DFT-HSE06 run on kesterite Ag2ZnGeS4 (space group I-4) finished: highest principal lattice thermal conductivity at room temperature from the Peierls–Boltzmann equation with the HSE06 hybrid functional = 1.16 W/m-K
r²SCAN+rVV10 run on orthorhombic Y3Ni2Zn9 (space group Immm) finished: magnetic moment per atom = 0.00 μ_B/atom
DFT-r2SCAN run on orthorhombic Tm6Ni2Si (space group Immm) finished: plasma frequency anisotropy ωp,mid/ωp,max along the principal axes = 0.96, fraction of incident solar radiation absorbed by a flat surface = 43 %, T_vis (daylight, 10 nm thick film) = 27 %, LSPR quality factor −ε′/ε″ (λ = 633 nm) = 0.08, reflectivity R(λ = 633 nm) = 54 %, reflectance difference between polarizations at 633 nm = 12 points
DFT-HSE06 run on rhombohedral RbLuO2 (space group R-3m) finished: magnetic moment per atom = 0.00 μ_B/atom
r²SCAN+rVV10 run on CsAgZrTe3 (space group Cmc21) finished: rigidity modulus = 15 GPa, modulus of elasticity = 38 GPa
DFT-HSE06 run on monoclinic CuInSeS (space group Cc) finished: theoretical band gap = 1.01 eV; vs measured: CuInSeS (I-42d): band gap = 1.25 eV (powder, diffuse reflectance)
DFT-r2SCAN run on monoclinic NdTm3S6 (space group P2_1/m) finished: lowest mode Grüneisen parameter among Γ-point phonons above 50 cm⁻¹ = 0.07, −∂ln ω/∂ln V of the highest-frequency phonon at Γ = 1.24, frequency shift per unit pressure of the highest Gamma-point phonon = 5.39 cm⁻¹ per GPa, maximum zone-center phonon frequency without the nonanalytic correction = 350 1/cm, pressure shift rate dν/dP of the highest-wavenumber Raman band = 5.39 cm⁻¹ per GPa, bulk modulus B under hydrostatic conditions = 80 GPa
DFT-r2SCAN run on monoclinic Y2Zr3Si4 (space group P2_1/c), (110) surface finished: specific surface energy = 1.76 J/m2
r²SCAN+rVV10 run on orthorhombic TlPb3Se4 (space group Cmmm) finished: bulk elastic modulus = 51 GPa
DFT-r2SCAN run on tetragonal Li3TiIn4 (space group P4/mmm), (104) surface finished: work function = 3.88 eV
r²SCAN+rVV10 run on cubic Sr2AuSb (space group Fm-3m) finished: bulk elastic modulus = 43 GPa
DFT-r2SCAN run on tetragonal LaRu2Si2 (space group I4/mmm) finished: magnetic moment per atom = 0.00 μ_B/atom